DFT results

crystal; space group; case; functional; remark; result; measured
K₂RuOsO₆; R3; -; r2SCAN+rVV10; -; "shear modulus 33 GPa; Young's modulus 87 GPa"; -
LiNi₃O₄; Pm3̄m; -; r2SCAN meta-GGA; -; formation energy -1.29 eV per atom; -
Tl₂SiTe₃; P1̄; -; r2SCAN+rVV10; -; "shear modulus 6 GPa; Young's modulus 15 GPa"; -
MgCd2P2; P-3m1; -; r2SCAN+rVV10; -; net magnetic moment 0.00 μB per atom; -
SrMgZn₂O₄; Pmn2₁; -; r2SCAN meta-GGA; without LO-TO splitting; highest zone-center phonon frequency 595 cm⁻¹; -
KF(202̄3) surface; P6₃/mmc; -; r2SCAN meta-GGA; -; surface energy 0.37 J/m²; -
SrMg₂Pd₂(1 0 3) surface; I4/mmm; -; r2SCAN meta-GGA; -; surface energy 0.86 J/m²; -
BaAuO₂; P4/mmm; -; r2SCAN meta-GGA; -; density 8.97 g/cm³; -
CaGa2N2; R-3m; -; HSE06 with spin-orbit coupling where it matters, averaged at 300 K, over all directions; -; mean hole mass in HSE06 0.41 mₑ; -
LaBiTe; P4/nmm; -; r2SCAN+D4; -; net magnetic moment 0.00 μB per atom; -
Li2AlNb2VO10; I4/m; -; r2SCAN meta-GGA; -; "density 3.87 g/cm³; energy above competing phases 116 meV/atom; cohesive energy 6.01 eV/atom"; -
Sc₃As₂Te; P6₃/mmc; -; r2SCAN meta-GGA; -; bulk modulus 84 GPa; -
ordered In₀.₁₂₅Ga₀.₈₇₅N; P3m1; -; HSE06 hybrid DFT; -; formation energy -0.32 eV per atom; -
Ag₂NiGa₂Te₅; Cm; -; HSE06 hybrid DFT; -; "density 5.89 g/cm³; energy above competing phases 61 meV/atom"; -
KZnAlS₃; Cc; -; r2SCAN meta-GGA; -; "largest coupling of a longitudinal thickness vibration 1.1 %; largest longitudinal piezoelectric strain coefficient 7.9 pC/N; largest longitudinal piezoelectric stress coefficient 0.24 C/m²; largest transverse coefficient e31,f of a clamped film 0.32 C/m²; largest longitudinal piezoelectric voltage coefficient 106.1 mV m/N; largest harvesting figure e31,f²/ε 1.4 GPa"; -
LaIr₄Sn₂GeSb₉; P1; temperature: 300, bands: hse06, carriers: electrons, doping: 19; perturbation theory (r2SCAN); -; electronic permittivity, as AMSET was given it 23.5; -
SrSeO₃; P2₁/m; -; HSE06 hybrid DFT; -; theoretical band gap 5.11 eV; -
In3GaSe3; Pnnm; temperature: 300; r2SCAN meta-GGA; -; "lattice thermal conductivity in its best direction at 300 K by the Boltzmann equation in r2SCAN 1.31 W/(m K); mean lattice thermal conductivity with one isotope of each element at 300 K by the Boltzmann equation in r2SCAN 0.88 W/(m K); share of the heat-carrying phonons' scattering that is by four-phonon collisions at 300 K by the Boltzmann equation in r2SCAN 14.3 %; free path beyond which half of the heat is carried at 300 K by the Boltzmann equation in r2SCAN 25.5 nm; lattice thermal conductivity along a at 300 K by the Boltzmann equation in r2SCAN 0.43 W/(m K); lattice thermal conductivity along b at 300 K by the Boltzmann equation in r2SCAN 0.88 W/(m K)"; -
ordered Cd₀.₅Zn₀.₅Sb; P2₁2₁2₁; temperature: 600, bands: hse06, carriers: electrons, doping: 19; phonons at Γ and the response to a field (r2SCAN+rVV10); -; "static permittivity, as AMSET was given it 29.5; polar phonon's effective energy 12 meV"; -
Cr₃TcBe; R3m; -; r2SCAN meta-GGA; -; "density 7.15 g/cm³; energy above competing phases 167 meV/atom; cohesive energy 4.08 eV/atom"; -
Ag₂ZnI₄; I4̄; -; r2SCAN+rVV10; -; "density 5.45 g/cm³; energy above competing phases 3 meV/atom; cohesive energy 2.41 eV/atom"; -
BaSrHgSn; P4/nmm; -; r2SCAN meta-GGA; -; "density 6.47 g/cm³; energy above competing phases -5 meV/atom; cohesive energy 2.64 eV/atom"; -
ordered K₀.₅Li₀.₅Si; I4₁/acd; -; HSE06 hybrid DFT; -; theoretical band gap 2.03 eV; -
Co4PtGa5; P4/m; gap: HSE06; r2SCAN, with independent particles; -; "thickness for an optical density of 3 at 193 nm 38 nm; film's refractive index n at 193 nm 2.49; film's extinction coefficient k at 193 nm 2.67"; -
MgGeN₂; Pca2₁; -; HSE06 hybrid DFT; -; theoretical band gap 4.13 eV; MgGeN2 (Pna21): band gap 4.28 eV (film, optical transmittance)
ThAl₄C₄; I4/m; temperature: 300; Boltzmann equation in PET-MAD, on a structure that the potential relaxed and DFT didn't; -; "mean lattice thermal conductivity at 300 K by the Boltzmann equation in a learned potential 14.93 W/(m K); lattice thermal conductivity in its best direction at 300 K by the Boltzmann equation in a learned potential 23.98 W/(m K); lattice thermal conductivity in its worst direction at 300 K by the Boltzmann equation in a learned potential 10.40 W/(m K); ratio of the best direction's lattice thermal conductivity to the worst's at 300 K by the Boltzmann equation in a learned potential 2.30; mean lattice thermal conductivity with one isotope of each element at 300 K by the Boltzmann equation in a learned potential 14.95 W/(m K); mean width of the phonons, as a share of their frequency, at 300 K by the Boltzmann equation in a learned potential 0.87 %"; -
Hf₃TeSe₂; P6̄2m; -; r2SCAN+rVV10; -; formation energy -1.16 eV per atom; -
Rb₂LiFeF₆; Fm3̄m; -; r2SCAN meta-GGA; -; theoretical least direct gap 2.73 eV; -
Ce₂O₂Se; I4/mmm; -; HSE06 hybrid DFT; -; theoretical least direct gap 2.64 eV; -
LuHf₃Pt₄Sn₄; P4̄3m; -; r2SCAN meta-GGA; -; formation energy -1.09 eV per atom; -
LuGaO₃; P2₁/c; -; r2SCANh; -; theoretical band gap 4.77 eV; -
In₂Si₂O₇; C2/m; -; G0W0 with spin-orbit coupling; -; theoretical band gap 5.75 eV; -